Task: estimate the MACE-MPA-0 (machine-learned potential) result for cadmium manganese titanium oxide (CdMnTi$_2$O$_6$) (R3) (+1.5% biaxial strain in the (0001) plane, other dimensions held).
Answer: E$_{strain}$ 6.824 meV/atom and mean in-plane stress (negative in compression) 5.998 GPa

Task: estimate the DFT (PBE) result for AlGaPSb (P222$_1$) (remark: doubtful: it includes the strain energy of another functional's geometry).
Answer: energy relative to the ordered Pmm2 structure -0.351 meV/atom

Q: What does DFT (PBE) give for YScAl2N4 (Cmmm) (at 4 GPa)?
A: The lattice parameter a is 6.288 Å, the b lattice parameter is 8.877 Å, the lattice parameter c is 3.141 Å, the density is 4.619 g/cc, the average nearest-neighbor distance is 2.195 Å and the shortest bond length from Al to its first coordination sphere is 2.221 Å.

Task: estimate the LDA+U result for lead zirconium titanium oxide (Pb$_2$ZrTiO$_6$) (Pmm2) (+0.5% biaxial strain in the (001) plane) (remark: doubtful).
Answer: harmonic mean of the directional hole effective masses 0.550 m_0

Q: What does MACE-MPA-0 (machine-learned potential) give for Pd2HgCoO4 (C2/m)?
A: The mean atomic volume is 13.5 Å³ per atom.

Task: estimate the PBE0@PBE result for 10H-CSi (P3m1).
Answer: calculated lowest direct bandgap 4.823 eV
In the lab, CSi (cubic, F-43m) shows a smallest direct gap of 6.0 eV (300 K).

Q: What does MACE-MPA-0 (machine-learned potential) give for Sn3C (R3m)?
A: The formation enthalpy is 0.54 eV atom⁻¹.

Task: estimate the DFT (r2SCAN) result for strontium niobium oxide (SrNbO$_3$) (Pm$\bar{3}$m) (on the lattice of SrTiO3).
Answer: lowest optical phonon frequency at Γ (imaginary shown as negative) 139.9 1/cm

Q: What does DFT (PBE) give for PdCrO2 (C2/m)?
A: The mean atomic volume is 11.4 Å³ per atom.

Task: estimate the PBE+D3 result for ClPZn$_2$ (P3m1) (+3% biaxial strain in the (0001) plane).
Answer: mean atomic volume 23.3 Å³ per atom

Task: estimate the GFN1-xTB (tight binding) result for h-BN (-1% biaxial strain in the (0001) plane).
Answer: mean atomic volume 9.0 Å³ per atom
When unstrained BN (P63/mmc) is measured, the volume is 9.04 Å³/atom (diffraction).

Task: estimate the DFT (PBE) result for galena (PbS) (+3.6% uniaxial strain along [111]).
Answer: E$_{strain}$ 5.891 meV/atom and uniaxial tensile stress (negative in compression) 2.024 GPa

Q: What does DFT (PBE) give for ordered CoGa$_{0.6}$Al$_{0.4}$ (R$\bar{3}$m)?
A: The density is 7.847 g/cc, the average nearest-neighbor distance is 2.474 Å, the lattice parameter a is 4.057 Å, the lattice parameter c is 24.84 Å and the ⟨d⟩ from the Co site to its 12 NNs is 2.612 Å.

Q: What does DFT (PBE) give for Al4AsP3 (P-43m) (on the lattice of Ga4AsP3)?
A: The average nearest-neighbor distance is 2.402 Å and the ⟨d⟩ from the Al site to its 4 NNs is 2.409 Å.

Q: What does hybrid DFT (HSE06) give for Ge2N2O (Cmc21) (on the lattice of Ti2N2O)?
A: The calculated bandgap energy is 2.73 eV.

Q: What does DFT-LDA give for orthorhombic tridymite (SiO2) (C2221)?
A: The conduction-band effective mass is 0.66 m_0.
When SiO2 (amorphous) is measured, the electron mass is 0.5 m_e (film, tunnelling effective mass, thermally grown thin oxide, Fowler-Nordheim tunnelling).

Task: estimate the HSE06@PBE result for indium aluminum oxide (InAlO$_3$) (R3c) (+0.5% biaxial strain in the (11-20) plane).
Answer: calculated lowest direct bandgap 4.005 eV

Q: What does DFT (PBE) give for LaCrGa intermetallic (P2$_1$/c)?
A: The calculated band gap on the k-point mesh, which may exceed the true gap (0 if below 0.1 eV) is 0.00 eV.

Q: What does DFT (PBE) give for a 2D slab of S$_5$SeW$_3$?
A: The conduction-band effective mass is 0.30 m_0.

Q: What does DFT (PBEsol) give for tetragonal RuTa (+2% biaxial strain in the (001) plane, other dimensions held)?
A: The mean density of states in a window of roughly ±0.2 eV centred on E$_F$ is 1.072 states/eV per atom and the mean Fermi speed is 4.454 10⁵ m/s.

Task: estimate the CHGNet 0.3.0 (machine-learned potential) result for AgCr$_2$CuS$_8$Ti$_2$ (Imm2) (+1% uniaxial strain along [100]).
Answer: E$_{strain}$ 0.389 meV/atom and uniaxial tensile stress (negative in compression) 0.716 GPa

Task: estimate the DFT (PBE) result for samarium platinum silicide (SmPtSi$_3$) (I4mm) (-0.5% biaxial strain in the (001) plane).
Answer: lattice strain Δd/d$_0$ of the (001) planes 0.445 %

Task: estimate the DFT-LDA result for indium gallium oxide (InGaO$_3$) (R3c).
Answer: compression modulus 193 GPa

Q: What does MACE-MPA-0 (machine-learned potential) give for gallium aluminum phosphide (Ga$_5$AlP$_6$) (P3m1) (+0.5% uniaxial strain along [1-100])?
A: The mean atomic volume is 21.0 Å³ per atom.

Task: estimate the PBE+U result for europium zinc selenide (EuZnSe$_2$) (Pnma).
Answer: mean atomic volume 26.3 Å³ per atom

Task: estimate the DFT (r2SCAN) result for In2NP (P-3m1).
Answer: mean density of states in a window of roughly ±0.2 eV centred on E$_F$ 0.336 states/eV per atom

Task: estimate the DFT (PBEsol) result for PbGa$_4$ intermetallic (P4/nbm) (remark: doubtful).
Answer: lattice parameter a 5.347 Å and lattice parameter c 7.467 Å

Q: What does AM05 give for CGe$_3$Si$_3$ (Cm)?
A: The calculated bandgap energy is 0.00 eV.

Q: What does bond-order (force field) give for ordered Cd$_{0.5}$Zn$_{0.5}$Te (R3m)?
A: The mean atomic volume is 30.7 Å³ per atom.

Task: estimate the DFT (PBEsol) result for Sc4InN5 (C2/m).
Answer: lattice parameter a 10.55 Å, b lattice parameter 3.197 Å, lattice parameter c 7.801 Å, density 5.278 g/cc, average nearest-neighbor distance 2.212 Å and angle between the a and c axes of the conventional cell 119.3 deg

Q: What does revTPSS give for ordered Hf$_{0.5}$Ti$_{0.5}$S$_2$ (P$\bar{3}$m1) (+2% biaxial strain in the (0001) plane)?
A: The calculated bandgap energy is 0.20 eV.

Q: What does MACE-MPA-0 (machine-learned potential) give for GeMgN$_2$ (R3m) (-0.75% biaxial strain in the (0001) plane)?
A: The lowest optical phonon frequency at Γ (imaginary shown as negative) is 143.8 1/cm.